Computed values

## Al<sub>2</sub>TlKTe<sub>4</sub> in Cc
r2SCAN results
volume: 36 Å³/atom

## TlZnMoO<sub>5</sub>H in P2<sub>1</sub>/c
r2SCAN+rVV10 results
volume: 15 Å³/atom

## BaSCNCl in P2<sub>1</sub>/m
HSE06 results
volume: 24 Å³/atom
expt.: volume 23.32 Å³/atom (diffraction)

## RhCaP in Pnma
PBE results
volume: 18 Å³/atom

## SnNb<sub>2</sub> in Pnma
r2SCAN results
volume: 19 Å³/atom

## CuLi<sub>2</sub>SiP in Amm2
PBE results
volume: 14 Å³/atom

## C49 ZrSi<sub>2</sub>
PBEsol results
volume: 16 Å³/atom
expt.: volume 16.71 Å³/atom (diffraction)

## ScRhAl5 in P4/mmm
r2SCAN results
volume: 17 Å³/atom

## ordered Zr<sub>0.5</sub>Ti<sub>0.5</sub> in P-6m2
r2SCAN results
volume: 21 Å³/atom

## Cd<sub>8</sub>Ag<sub>5</sub>Pd<sub>3</sub> in Pm-3m
r2SCAN results
volume: 18 Å³/atom

## RhBaH<sub>2</sub> in P4/mmm
r2SCAN results
volume: 15 Å³/atom

## KAsF<sub>6</sub> in P3m1
r2SCAN+rVV10 results
volume: 15 Å³/atom
expt.: KAsF6 (R-3): volume 14.17 Å³/atom (291 K, diffraction)

## PtTcB in R-3m
PBEsol results
volume: 12 Å³/atom

## GaMgLi<sub>2</sub> in F-43m
PBE results
volume: 17 Å³/atom

## MgCd in Pm-3m
r2SCAN results
volume: 21 Å³/atom
expt.: MgCd (Pmma): volume 21.31 Å³/atom (diffraction)

## Cd<sub>4</sub>BaAs<sub>3</sub> in R-3m
r2SCAN results
volume: 27 Å³/atom

## Na2CdS2 in P-3m1
r2SCAN results
volume: 21 Å³/atom

## Rh<sub>4</sub>YLiH in F-43m
PBEsol results
volume: 15 Å³/atom

## LuGaF6 in R-3
r2SCAN results
volume: 14 Å³/atom

## Mg(ClO2)2 in P-1
r2SCAN+rVV10 results
volume: 14 Å³/atom

## Y2TeI in R-3m
r2SCAN+rVV10 results
volume: 30 Å³/atom

## HgBF<sub>4</sub> in C2/m
HSE06 results
volume: 16 Å³/atom

## KNa(OCN)2 in R3m
r2SCAN results
volume: 17 Å³/atom

## tetradymite Bi2Te2S in R-3m
r2SCAN results
volume: 33 Å³/atom
expt.: volume 32.29 Å³/atom (diffraction)

## TiAlRbO<sub>4</sub> in Pmm2
r2SCAN results
volume: 17 Å³/atom

## Ag<sub>2</sub>KSb in P2<sub>1</sub>/m
PBEsol results
volume: 26 Å³/atom

## Ca<sub>2</sub>LiIO<sub>6</sub> in P2<sub>1</sub>/c, spin polarization neglected
r2SCAN results
volume: 12 Å³/atom

## Hf<sub>2</sub>NH<sub>2</sub> in P-3m1
r2SCAN results
volume: 10 Å³/atom

## Li<sub>2</sub>ThC<sub>3</sub>N<sub>6</sub> in P3<sub>1</sub>12
r2SCAN results
volume: 13 Å³/atom

## NaGe in Cmcm
r2SCAN results
volume: 25 Å³/atom

## ordered Cs<sub>0.5</sub>Li<sub>0.5</sub>Pb in R-3m
r2SCAN results
volume: 37 Å³/atom

## CsGeSiH in P3m1
r2SCAN results
volume: 24 Å³/atom